Simulation summary

HISS gives Sn4CGe3 in P3m1 (+1.8% shear strain between [0001] and [1-100]) an energy relative to the unstrained cell of 0.920 meV/atom and a shear stress of 0.660 GPa.
rev-vdW-DF2 predicts that HfZr3STe7 in P3m1, no. 156 (pressure: 3 GPa) has a density of states within about 0.4 eV of the Fermi level of 0.353 states/eV per atom.
optB88-vdW predicts that LaFeSi in P4/nmm, no. 129 (under biaxial strain of -3% in the (100) plane) has a density of states within about 0.2 eV of the Fermi level of 0.912 states/eV per atom, an energy relative to the unstrained cell of 17.59 meV/atom and a mean in-plane stress, positive in tension of -4.966 GPa.
r²SCAN gives BaVAs2O8 in C2/m, no. 12 (under biaxial strain of +0.5% in the (001) plane) a lattice constant a of 8.250 Å, a lattice constant b of 5.472 Å, a lattice constant c of 7.754 Å, a density of 4.439 g/cm³, a mean distance to the nearest neighbour of 1.797 Å and a shortest distance from V to its first shell of neighbours of 1.867 Å.
SevenNet-0 (machine-learned potential) predicts that Pb2GeS3 in Amm2, no. 38 has a lowest optical phonon at the zone centre (negative if imaginary) of -134.4 cm⁻¹.
HSE06 gives NbWMo6 in P4/mmm, no. 123 (remark: doubtful: it includes the strain energy of another functional's geometry) a formation energy of -0.06 eV per atom.
SOGGA11-X predicts that Si5Ge6C in P3m1, no. 156 (under uniaxial strain of -0.75% in the [0001] direction) (remark: doubtful) has a calculated band gap of 0.82 eV.
r²SCAN+D3(BJ) predicts that TcF6 in R-3 (at 1 GPa) has a change in volume of -5.668 %.
PET-OMat-S (machine-learned potential) predicts that scheelite-type KTcO4 in I41/a, no. 88 (under biaxial strain of +1.6% in the (001) plane) has a volume of 18.4 Å³ per atom. When unstrained KTcO4 (I41/a) is measured, the volume is 16.99 Å³/atom (diffraction).
r²SCAN predicts that Ca2In in I4/mmm, no. 139 (remark: doubtful) has a density of states within about 0.2 eV of the Fermi level of 0.611 states/eV per atom and an energy relative to the P-62m structure of 48.19 meV/atom.
MS1 gives TiFe2Ga in Fm-3m, no. 225 (remark: doubtful) a mean Fermi velocity of 2.666 10⁵ m/s, a spin polarisation near the Fermi level of -44.31 % and a largest spin moment on one atom of 1.932 μB.
PBEsol predicts that Sn2GeSi in P-6m2, no. 187 has a density of states within about 0.2 eV of the Fermi level of 0.036 states/eV per atom.
r²SCAN+SOC predicts that La2Pd4GaAl3 in P-4m2, no. 115 (uniaxial [001] strain of -3.6%, laterally clamped) (remark: doubtful) has an energy relative to the unstrained cell of 10.94 meV/atom.
PBEsol gives V3C in Pnma a formation energy of -0.37 eV per atom.
vdW-DF3-opt1 gives CH4Bi2O in P-421m, no. 113 (pressure: 3 GPa) a density of states within about 0.4 eV of the Fermi level of 0.181 states/eV per atom.
r²SCAN predicts that Pb3CdSSe3 in P4mm, no. 99 (under biaxial strain of -0.5% in the (001) plane) has a lattice constant a of 4.247 Å, a lattice constant c of 12.04 Å, a density of 7.671 g/cm³, a mean distance to the nearest neighbour of 2.885 Å, a shortest distance from Cd to its first shell of neighbours of 2.724 Å and a longest distance from Cd to its first shell of neighbours of 3.004 Å.
PBEsol predicts that FeRhPt in I4mm, no. 107 ([001], [100] shear strain component = +1.2%) (remark: not the ground state) has a net magnetic moment of 0.97 μB per atom.
vdW-DF2 gives Li2LaSi2 in P4/mmm a density of states within about 0.2 eV of the Fermi level of 0.552 states/eV per atom.
PBEsol gives CuMoF6 in R-3 a density of states within about 0.2 eV of the Fermi level of 0.742 states/eV per atom, a spin polarisation near the Fermi level of 100 % and a largest spin moment on one atom of 1.105 μB.
r²SCAN predicts that Sr2Pd4ZnGe3 in P-4m2 (on the lattice of Sr2Pd4ZnSi3) has a density of states within about 0.2 eV of the Fermi level of 0.465 states/eV per atom.
r²SCAN gives IrNiCuAl in Pmmm, no. 47 a formation energy of -0.40 eV per atom.
HSE06 predicts that TaCrIr6 in P4/mmm, no. 123 has a net magnetic moment of 0.20 μB per atom.
EAM (force field) gives Pt7Pd2 in P-31m a shear modulus (Hill average) of 64.05 GPa, a Young's modulus (Hill average) of 178.6 GPa, an elastic constant C11 of 380.5 GPa, an elastic constant C12 of 241.2 GPa, an elastic constant C13 of 227.2 GPa and an elastic constant C33 of 379.2 GPa.
PET-OMat-S (machine-learned potential) predicts that BeZn6S7 in R3m, no. 160 has a volume of 19.4 Å³ per atom.
PET-OMat-S (machine-learned potential) predicts that Ti2V2C3 in R3m, no. 160 (+2% (0001) biaxial strain, out-of-plane dimension fixed) has an energy relative to the unstrained cell of 13.28 meV/atom and a mean in-plane stress, positive in tension of 9.512 GPa.
PBEsol predicts that Co5AgCu in I4mm has a volume of 11.5 Å³ per atom.
PBEsol predicts that V2Pt3 in Immm, no. 71 has a volume of 14.1 Å³ per atom.
r²SCAN gives orthorhombic-I ZrO2 in Pbca a hole mass (harmonic mean over directions) of 1.945 m_e.
vdW-DF2 predicts that CaYLi2Pb2 in P-3m1 (on the lattice of CaYLi2Sn2) has a density of states within about 0.2 eV of the Fermi level of 0.458 states/eV per atom.
r²SCAN gives ZnN in F-43m a reflectance at 589 nm of 87.54 %, a refractive index at 589 nm of 0.364, an extinction coefficient at 589 nm of 3.135, a refractive index at 193 nm of 1.940 and an extinction coefficient at 193 nm of 0.317.
r²SCAN gives Au2InAsSe4 in I-4, no. 82 a formation energy of -0.09 eV per atom.
rev-vdW-DF2 predicts that Zr2V2PtSe10 in P3m1, no. 156 has a density of states within about 0.4 eV of the Fermi level of 0.474 states/eV per atom, a spin polarisation near the Fermi level of 58.47 % and a largest spin moment on one atom of 1.317 μB.